DFT results

| compound | symmetry | system | functional | remark | result | observed |
|---|---|---|---|---|---|---|
| MnCu2I4 | I-42m, no. 121 | - | r²SCAN | - | E_f -0.59 eV/atom | - |
| B2 RuAl | Pm-3m | +0.5% biaxial strain in the (110) plane | vdW-DF-cx | - | computed VBM–CBM gap 0.00 eV | unstrained RuAl (Pm-3m): band gap 0 eV (metallic, no gap) |
| InTlThF6 | P-6, no. 174 | +3% (0001) biaxial strain | HSE06 | - | computed VBM–CBM gap 3.51 eV | - |
| BiSnIn2Cu | P3m1, no. 156 | - | PET-OMat-S (machine-learned potential) | - | minimum optical phonon frequency ω_min at the Γ point (imaginary modes negative) 51.42 cm⁻¹ | - |
| PdKCsSi2 | P-6m2, no. 187 | - | r²SCAN | - | electron effective mass m* 0.34 m_0 | - |
| Sb3Al2AsN2P2 | Cm, no. 8 | - | PET-OMAD-S (machine-learned potential) | - | K_0 33 GPa | - |
| PtCaBr6 | R-3, no. 148 | - | PET-OMat-S (machine-learned potential) | - | G_H 10.33 GPa; Hill-averaged Young's modulus 26.29 GPa; single-crystal elastic constant C11 29.36 GPa; single-crystal elastic constant C12 7.41 GPa; single-crystal elastic constant C13 16.60 GPa; single-crystal elastic constant C33 41.49 GPa | - |
| AlGa5InP7 | R3m, no. 160 | - | PBEsol | - | minimum optical phonon frequency ω_min at the Γ point (imaginary modes negative) 38.95 cm⁻¹ | - |
| ScSrBaAsO6 | F-43m, no. 216 | - | PBEsol | - | K_0 163 GPa | - |
| MgSnSe2 | P63mc, no. 186 | - | rVV10 | - | volume per atom 29.4 Å³/atom | - |
| ZnBeSe2 | P3m1, no. 156 | [0001] axis strained by -4.5%, remaining dimensions unchanged | PET-MAD-S 1.6 (machine-learned potential) | - | strain energy per atom 20.70 meV/atom; tension-positive uniaxial stress -7.631 GPa | - |
| CuMgKSe2 | P2/c, no. 13 | - | r²SCAN | without LO-TO splitting | ω_max(Γ) 329 cm⁻¹ | - |
| Zr2As | I4/mmm | at 4 GPa | SOGGA11 | without LO-TO splitting | ω_max(Γ) 270 cm⁻¹ | - |
| ordered Al0.5Ga0.5Te | Cm, no. 8 | - | HSE06+D3(BJ) | - | computed VBM–CBM gap 1.81 eV | - |
| TiAsPO6F2 | P3m1, no. 156 | - | HISS | doubtful: it includes the strain energy of another functional's geometry | alloy formation enthalpy from the P-3m1 parent compounds TiP2O6F2 and TiAs2O6F2 7.232 meV/atom | - |
| SrRa3Te4 | Cmmm, no. 65 | - | r²SCAN | without LO-TO splitting | ω_max(Γ) 109 cm⁻¹ | - |
| Ca3PBr3 | Pm-3m, no. 221 | - | DSH | - | computed VBM–CBM gap 3.36 eV | - |
| Zn2PN3 | Cmc21 | +2% biaxial strain in the (010) plane, other dimensions held | SCAN+rVV10 | - | computed min. direct gap 3.547 eV | - |
| YNi2Zn | P63/mmc | - | LDA | doubtful: it includes the strain energy of another functional's geometry | E_f -0.40 eV/atom | - |
| InZrHf | P4/nmm, no. 129 | - | r²SCAN | - | volume per atom 23.1 Å³/atom | - |
| PdRbCsH4 | P-4n2, no. 118 | - | optB86b-vdW | - | E_f -0.30 eV/atom | - |
| C40 niobium disilicide | P6422, no. 181 | - | HSE06 | - | minimum optical phonon frequency ω_min at the Γ point (imaginary modes negative) 149.2 cm⁻¹ | - |
| MnNaSe2 | I-4m2, no. 119 | - | vdW-DF-cx | - | net magnetic moment μ 1.00 μ_B/atom | - |
| SnIn2AgSr | I4mm, no. 107 | - | PBEsol | without LO-TO splitting | ω_max(Γ) 176 cm⁻¹ | - |
| Mo5NbW2 | C2/m, no. 12 | - | HSE06 | - | volume per atom 15.8 Å³/atom | - |
| LiNa3Cs2As2 | Pm, no. 6 | - | r²SCAN | - | E_f -0.54 eV/atom | - |
| ZnLaSi | P-6m2, no. 187 | +2% (0001) biaxial strain | HSE06 | - | density of states within about 0.2 eV of the Fermi energy 0.507 states/eV per atom; mean magnitude of the group velocity on the Fermi surface 4.631 10⁵ m/s; strain energy per atom 10.65 meV/atom; mean in-plane normal stress in the tension-positive convention 3.679 GPa | - |
| alpha-tin monosulfide | - | - | r²SCAN | - | minimum optical phonon frequency ω_min at the Γ point (imaginary modes negative) 38.26 cm⁻¹; κ_l,avg (300 K) 2.653 W/m·K; mean phonon thermal conductivity κ_ph at 300 K, excluding phonon-isotope scattering 2.724 W/m·K | thermal conductivity 1.918 W/(m K) (polycrystal, 99% dense, 323 K, total conductivity from thermal diffusivity) |
| ordered Hf0.5Ti0.5Nb4 | Cmmm, no. 65 | +1.5% (010) biaxial strain | PBEsol | - | density of states within about 0.2 eV of the Fermi energy 1.535 states/eV per atom; mean in-plane normal stress in the tension-positive convention 1.461 GPa | - |
| PdAgNiSn2 | P3m1 | - | HISS | - | volume per atom 18.1 Å³/atom | - |
| Ru2Ge3 | P-4c2 | - | r²SCAN | without LO-TO splitting | ω_max(Γ) 323 cm⁻¹ | - |
| aluminum monoxycarbide | R-3m, no. 166 | +3% (11-20) biaxial strain | vdW-DF | - | volume per atom 10.9 Å³/atom | - |